Simulation summary

Q: What does optB88-vdW give for orthorhombic osmium diboride [Pmmn]?
A: The lattice parameter along the a axis is 2.894 Å, the unit-cell edge length b is 4.708 Å and the unit-cell edge length c is 4.102 Å.
In experiments on it, a = 4.673, b = 2.87, c = 4.079 Å (orthorhombic OsB2 type, single crystal, 100 K, Pmmn setting, single-crystal XRD, on the paper's own axes).

Q: What does r2SCAN0 give for monoclinic copper germanium sulphide (geometry optimized with r2SCAN)?
A: The calculated smallest direct gap is 2.04 eV.
As measured, it has a band gap of 1.59 eV (exciton photoluminescence).

Task: estimate the HSE06+D3 result for calcite-type iron(III) borate [R-3c] (remark: D3 may have made this false; the highest polar mode's).
Answer: TO(Γ) frequency 1240 cm-1

Q: What does BLYP give for Ba3ZnSb2O9 [P6_3/mmc]?
A: The calculated smallest direct gap is 1.73 eV.

Task: estimate the revTPSS result for β-dipotassium sulfate.
Answer: lattice parameter along the a axis 7.556 Å, unit-cell edge length b 5.818 Å and unit-cell edge length c 10.190 Å
In the lab, it shows a = 7.456, b = 5.776, c = 10.08 Å (diffraction, on the paper's own axes).

Task: estimate the PBE result for CdCl2-type nickelous chloride.
Answer: total magnetic moment per atom 0.7 μ_B/atom

Task: estimate the r2SCAN+rVV10 result for lithium aluminium oxide [P4_12_12].
Answer: lattice parameter along the a axis 5.144 Å and unit-cell edge length c 6.232 Å
In experiments on LiAlO2 (P41212), a = 5.168, c = 6.256 Å (single crystal, 298 K, single-crystal neutron diffraction).

Q: What does r2SCAN give for chalcopyrite silver indium disulfide [I-42d]?
A: The unit-cell edge length c is 11.339 Å.
In the lab, AgInS2 (I-42d) shows a = 5.828, c = 11.19 Å (chalcopyrite, L.T., 298 K).

Q: What does r2SCAN+D4 give for Ca(OH)2 [P-3m1] (remark: the highest of several in any direction)?
A: The zone-centre longitudinal optic mode frequency is 3815 cm-1.

Q: What does optB88-vdW give for Tl2SnS3 [C2/m]?
A: The calculated band gap is 0.8 eV.
In experiments on it, the band gap is 1.44 eV (indirect).

Q: What does vdW-DF3-opt2 give for cadmium orthosilicate [Fddd]?
A: The volume per atom is 13 Å³ per atom.

Q: What does RPBE give for potassium hexaboride [Pm-3m]?
A: The lattice parameter along the a axis is 4.258 Å.
In the lab, it shows a = 4.232 Å.

Task: estimate the BLYP result for Mn2O3 [Pbca].
Answer: volume per atom 11 Å³ per atom
In experiments on it, the volume is 10.44 Å³/atom (diffraction).

Task: estimate the r2SCAN+D4 result for half-Heusler ZrCoSb [F-43m].
Answer: bulk modulus B_0 149 GPa
In the lab, ZrCoSb (F-43m) shows a bulk modulus of 135 GPa.

Q: What does G0W0 from r2SCAN give for Na2CdSnS4 [C2] (geometry: r2SCAN-rVV10)?
A: The calculated band gap is 3.6 eV.

Task: estimate the OFR2 result for TaPt3 [P21/m].
Answer: lattice parameter along the a axis 4.876 Å, unit-cell edge length b 5.539 Å, unit-cell edge length c 9.292 Å and ∠(a, c) 100.62 degrees